{"formula": "cubic Hg3SbS4", "sg": "#215", "xc": "DFT-HSE06", "mean density of states in a window of roughly ±0.2 eV centred on E_F [states/eV per atom]": 0.615}
{"formula": "monoclinic YSeO3F", "sg": "#11", "case": "-0.75% axial strain in the [100] direction", "xc": "DFT-r2SCAN", "min. optical phonon freq. at Γ (imag. as negative) [1/cm]": 49.38, "average high-frequency dielectric constant": 2.817, "orientationally averaged refractive index in the long-wavelength limit": 1.679}
{"formula": "monoclinic RbTlTeSe4", "sg": "#8", "xc": "MACE-MPA-0 (machine-learned potential)", "ΔH_f [eV/atom]": -0.42}
{"formula": "trigonal HgSnSe (mercury tin selenide)", "sg": "#156", "xc": "PBEsol+D3(BJ)", "remark": "doubtful: it includes the strain energy of another functional's geometry", "ΔH_f [eV/atom]": -0.23}
{"formula": "ZrPd2O6", "sg": "P-31m", "xc": "DFT-PBEsol", "V/N [Å3/atom]": 11.2}
{"formula": "InNbCu4", "sg": "F-43m", "xc": "MS0", "ΔH_f [eV/atom]": 0.06}
{"formula": "hexagonal hafnium orthosilicate", "sg": "#186", "xc": "DFT-r2SCAN", "theoretical energy band gap [eV]": 5.38, "observed": "HfSiO4 (amorphous): band gap = 6.0 eV"}
{"formula": "trigonal NbVW intermetallic", "sg": "#164", "case": "+1.8% shear deformation between [0001] and [1-100]", "xc": "HISS", "remark": "doubtful: it relaxed to a cell whose proportions differ from the given one's by over 8%", "mean density of states in a window of roughly ±0.2 eV centred on E_F [states/eV per atom]": 0.761, "strain energy per atom [meV per atom]": 1.202, "σ_shear [GPa]": 1.260}
{"formula": "tetragonal BaCa4Mg intermetallic", "sg": "#123", "xc": "DFT-HSE06", "mean density of states in a window of roughly ±0.4 eV centred on E_F [states/eV per atom]": 0.877}
{"formula": "trigonal Sc2PtGa3 intermetallic", "sg": "#156", "xc": "DFT-PBEsol", "min. optical phonon freq. at Γ (imag. as negative) [1/cm]": 98.26}
{"formula": "trigonal GaAlNAs", "sg": "#156", "case": "pressurized to 9 GPa", "xc": "DFT-PBEsol", "V/N [Å3/atom]": 15.2}
{"formula": "cubic Laves phase TiCr2", "case": "+3% biaxial strain in (001), no Poisson relaxation", "xc": "DFT-HSE06", "remark": "without LO-TO splitting", "highest Γ-point phonon frequency [1/cm]": 357}
{"formula": "tetragonal InHfIr2 intermetallic", "sg": "#139", "xc": "PET-OMat-S (machine-learned potential)", "Γ-point frequency of the computational cell's topmost phonon branch [1/cm]": 180.2}
{"formula": "trigonal InAl5As3P3", "sg": "#156", "case": "(0001) plane strained biaxially by -2%", "xc": "DD-r2SCANH", "theoretical minimum direct band gap [eV]": 2.296}
{"formula": "15R-silicon carbide", "case": "+1.6% axial strain in the [11-20] direction", "xc": "DFT-HSE06", "unit-cell parameter a [Å]": 3.078, "length of lattice vector c [Å]": 37.66, "ρ [g/cm^3]": 3.202, "mean nearest-neighbour (NN) spacing [Å]": 1.883, "minimum first-shell distance around C [Å]": 1.882, "longest center-to-vertex distance in the C coordination polyhedron [Å]": 1.896, "observed": "unstrained SiC (15R, R3m): a = 3.08, c = 37.801 Å, density = 3.21 g/cm³"}
{"formula": "post-perovskite magnesium metasilicate", "case": "+2% axial strain in the [010] direction", "xc": "PET-OMat-S (machine-learned potential)", "V/N [Å3/atom]": 8.5, "observed": "unstrained MgSiO3 (Pbca): volume = 10.41 Å³/atom (diffraction)"}
{"formula": "orthorhombic CaSiPAs", "sg": "#24", "xc": "PET-MAD-S 1.6 (machine-learned potential)", "remark": "without LO-TO splitting", "highest Γ-point phonon frequency [1/cm]": 489}
{"formula": "tetragonal BaZn2AlSn intermetallic", "sg": "#107", "xc": "DFT-HSE06", "theoretical energy band gap [eV]": 0.00}
{"formula": "HfRh4Zn2Al", "sg": "P4/mmm", "xc": "DFT-r2SCAN", "V/N [Å3/atom]": 14.1}
{"formula": "rhombohedral CoRh3Se8 (cobalt rhodium selenide)", "sg": "#166", "xc": "vdW-DF-cx", "theoretical energy band gap [eV]": 0.00}
{"formula": "tetragonal Sc4PtAg3 intermetallic", "sg": "#123", "xc": "PET-OMat-S (machine-learned potential)", "modulus of rigidity (Hill average) [GPa]": 27.30, "Hill Young's modulus E_H [GPa]": 74.10, "second-order elastic constant C11 [GPa]": 109.3, "second-order elastic constant C12 [GPa]": 78.69, "second-order elastic constant C13 [GPa]": 76.65, "second-order elastic constant C33 [GPa]": 98.67}
{"formula": "tetragonal Al5As4Sb", "sg": "#119", "xc": "PET-OMAD-S (machine-learned potential)", "second-order elastic constant C44 [GPa]": 44.72, "Poisson's ratio (Voigt–Reuss–Hill average)": 0.270, "Vickers hardness predicted by an empirical model [GPa]": 5.121, "longitudinal wave velocity of the polycrystalline aggregate [km/s]": 5.294, "polycrystalline shear wave velocity [km/s]": 2.971, "Debye temperature derived from elastic moduli [K]": 341.0}
{"formula": "GaAl3P3Sb", "sg": "Cm", "case": "at 1 GPa", "xc": "MN12-SX", "theoretical energy band gap [eV]": 1.05}
{"formula": "Li2Ni3Si", "sg": "R-3m", "xc": "DFT-HSE06", "V/N [Å3/atom]": 12.2}
{"formula": "cubic Mg4TeS3", "sg": "#215", "xc": "vdW-DF3-opt2", "V/N [Å3/atom]": 25.2}
{"formula": "tetragonal AgPd5Al4 intermetallic", "sg": "#123", "xc": "DFT-r2SCAN", "ab-plane electron-phonon resistivity at 300 K [μΩ·cm]": 7.265, "phonon contribution to the c-axis resistivity at 300 K [μΩ·cm]": 8.684, "λ_e-ph": 0.342, "electronic MFP λ_e (T = 300 K) [nm]": 15.61}
{"formula": "hexagonal Ti2Si3 (titanium silicide)", "sg": "#194", "xc": "r2SCAN+rVV10", "mean density of states in a window of roughly ±0.2 eV centred on E_F [states/eV per atom]": 0.430}
{"formula": "rhombohedral zinc silicon nitride", "sg": "#160", "case": "lattice fixed to that of ZnGeN2", "xc": "DFT-r2SCAN", "mean nearest-neighbour (NN) spacing [Å]": 1.815, "average distance from the Si site to its 4 nearest neighbors [Å]": 1.873}
{"formula": "YCuBC", "sg": "P4/nmm", "xc": "optB88-vdW", "ΔH_f [eV/atom]": -0.47}
{"formula": "PdPt3Zn4", "sg": "P4/mmm", "xc": "r2SCAN+D3(BJ)-ATM+SOC", "ΔH_f [eV/atom]": -0.59}
{"formula": "tetragonal V3Cr intermetallic", "sg": "#123", "xc": "optPBE-vdW", "theoretical energy band gap [eV]": 0.00}
{"formula": "tetragonal Be2CuInS4 (beryllium copper indium sulfide)", "sg": "#121", "case": "lattice fixed to that of Be2CuGaS4", "xc": "WC", "theoretical minimum direct band gap [eV]": 1.872}